Computed values

## white tin (Sn), -2.4% biaxial strain in the (001) plane
LDA results
density of electronic states g(E) within roughly 0.2 eV on either side of the Fermi level: 0.444 states/eV per atom
mean carrier speed at the Fermi energy: 12.90 10⁵ m/s

## NiAs-type SnCu, at 4 GPa
PBEsol results
density of electronic states g(E) within roughly 0.2 eV on either side of the Fermi level: 0.297 states/eV per atom
mean carrier speed at the Fermi energy: 11.49 10⁵ m/s
direction-averaged ωp: 8.340 eV
free-carrier plasma energy in the ab plane: 8.678 eV
Drude plasma frequency for light polarized along c: 7.618 eV
direction-averaged ρλ: 8.830 10⁻¹⁶ Ω m²

## ordered Hf0.5Ti0.5N (space group P-6m2)
r2SCAN results
density of electronic states g(E) within roughly 0.2 eV on either side of the Fermi level: 0.273 states/eV per atom

## HfZrCSi (space group P4/mmm)
LDA (VWN) results
density of electronic states g(E) within roughly 0.2 eV on either side of the Fermi level: 0.191 states/eV per atom
mean carrier speed at the Fermi energy: 4.217 10⁵ m/s

## AuCu3-type YIn3 (space group Pm-3m), +1% biaxial strain in the (001) plane, other dimensions held
PBEsol results
density of electronic states g(E) within roughly 0.2 eV on either side of the Fermi level: 0.444 states/eV per atom
mean carrier speed at the Fermi energy: 7.318 10⁵ m/s
direction-averaged ωp: 6.373 eV
free-carrier plasma energy in the ab plane: 6.272 eV
Drude plasma frequency for light polarized along c: 6.569 eV
direction-averaged ρλ: 11.00 10⁻¹⁶ Ω m²

## γ''-NbNi3 (space group I4/mmm)
PBEsol results
density of electronic states g(E) within roughly 0.2 eV on either side of the Fermi level: 0.413 states/eV per atom
mean carrier speed at the Fermi energy: 4.066 10⁵ m/s
G_VRH: 98.90 GPa
Young's modulus (Voigt–Reuss–Hill average): 260.0 GPa
C11: 320.9 GPa
C12: 203.1 GPa

## Zr2Ga (space group I4/mcm)
WC results
density of electronic states g(E) within roughly 0.2 eV on either side of the Fermi level: 0.924 states/eV per atom

## AlB2-type TaB2 (space group P6/mmm)
WC results
density of electronic states g(E) within roughly 0.2 eV on either side of the Fermi level: 0.323 states/eV per atom
mean carrier speed at the Fermi energy: 8.881 10⁵ m/s

## CsCl-type RuGa
PBEsol results
density of electronic states g(E) within roughly 0.2 eV on either side of the Fermi level: 0.888 states/eV per atom
mean carrier speed at the Fermi energy: 4.823 10⁵ m/s
direction-averaged ωp: 7.534 eV
direction-averaged ρλ: 5.705 10⁻¹⁶ Ω m²

## TiTaAg2 (space group P-6m2), on the lattice of TiTaCu2
PBE results
density of electronic states g(E) within roughly 0.2 eV on either side of the Fermi level: 0.977 states/eV per atom

## Ga2SbP3 (space group I-4m2)
PBEsol results
density of electronic states g(E) within roughly 0.2 eV on either side of the Fermi level: 0.440 states/eV per atom

## beta-CoAl
PBEsol results
density of electronic states g(E) within roughly 0.2 eV on either side of the Fermi level: 0.405 states/eV per atom
mean carrier speed at the Fermi energy: 3.076 10⁵ m/s
direction-averaged ωp: 4.031 eV
direction-averaged ρλ: 17.09 10⁻¹⁶ Ω m²
free-carrier plasma energy in the ab plane: 3.992 eV
Drude plasma frequency for light polarized along c: 4.006 eV

## WNbC2 (space group Pmm2)
PBEsol results
density of electronic states g(E) within roughly 0.2 eV on either side of the Fermi level: 0.607 states/eV per atom
mean carrier speed at the Fermi energy: 3.663 10⁵ m/s
direction-averaged ωp: 5.031 eV
direction-averaged ρλ: 8.596 10⁻¹⁶ Ω m²

## Na2Au (space group I4/mcm)
PBEsol results
density of electronic states g(E) within roughly 0.2 eV on either side of the Fermi level: 0.299 states/eV per atom
direction-averaged ωp: 5.884 eV
free-carrier plasma energy in the ab plane: 4.420 eV
Drude plasma frequency for light polarized along c: 8.049 eV
direction-averaged ρλ: 15.26 10⁻¹⁶ Ω m²
basal-plane resistivity scaling figure of merit (ρ0λ): 23.71 10⁻¹⁶ Ω m²

## MoSiC2 (space group P63mc), on the lattice of ZrSiC2
PBE results
remark: doubtful
density of electronic states g(E) within roughly 0.2 eV on either side of the Fermi level: 0.439 states/eV per atom

## rhombohedral Sb (space group R-3m), at 0.5 GPa
PBEsol results
remark: doubtful
density of electronic states g(E) within roughly 0.2 eV on either side of the Fermi level: 0.088 states/eV per atom
direction-averaged ωp: 2.565 eV
free-carrier plasma energy in the ab plane: 2.833 eV
direction-averaged ρλ: 70.01 10⁻¹⁶ Ω m²
basal-plane resistivity scaling figure of merit (ρ0λ): 59.24 10⁻¹⁶ Ω m²
ρλ along the c-axis: 110.0 10⁻¹⁶ Ω m²

## Na (space group Im-3m), at 4 GPa
LDA (VWN) results
density of electronic states g(E) within roughly 0.2 eV on either side of the Fermi level: 0.387 states/eV per atom
mean carrier speed at the Fermi energy: 11.44 10⁵ m/s
direction-averaged ωp: 6.926 eV
direction-averaged ρλ: 11.40 10⁻¹⁶ Ω m²
measured: Na (bcc, Im-3m) at ambient pressure: plasma energy = 5.71 eV (optical)

## CdPb2S2Se (space group I4/mmm), on the lattice of MgPb2S2Se
LDA results
density of electronic states g(E) within roughly 0.2 eV on either side of the Fermi level: 0.032 states/eV per atom

## PtPb (space group P63/mmc)
r2SCAN results
density of electronic states g(E) within roughly 0.2 eV on either side of the Fermi level: 0.462 states/eV per atom
mean carrier speed at the Fermi energy: 8.386 10⁵ m/s

## α-Ti (space group P63/mmc)
r2SCAN results
density of electronic states g(E) within roughly 0.2 eV on either side of the Fermi level: 0.906 states/eV per atom
mean carrier speed at the Fermi energy: 2.944 10⁵ m/s
direction-averaged ωp: 3.903 eV
free-carrier plasma energy in the ab plane: 3.847 eV
Drude plasma frequency for light polarized along c: 4.012 eV
direction-averaged ρλ: 12.11 10⁻¹⁶ Ω m²
measured: plasma energy = 2.52 eV (Drude fit by eye to infrared optical constants)

## NbWCN (space group P3m1)
r2SCAN results
density of electronic states g(E) within roughly 0.2 eV on either side of the Fermi level: 0.106 states/eV per atom

## B2 ScAg (space group Pm-3m)
LDA results
density of electronic states g(E) within roughly 0.2 eV on either side of the Fermi level: 0.858 states/eV per atom
mean carrier speed at the Fermi energy: 4.331 10⁵ m/s

## LaZn (space group Pm-3m)
revPBE results
density of electronic states g(E) within roughly 0.2 eV on either side of the Fermi level: 1.047 states/eV per atom
mean carrier speed at the Fermi energy: 3.992 10⁵ m/s

## nickeline (NiAs) (space group P63/mmc)
rSCAN results
density of electronic states g(E) within roughly 0.2 eV on either side of the Fermi level: 0.480 states/eV per atom
mean carrier speed at the Fermi energy: 6.367 10⁵ m/s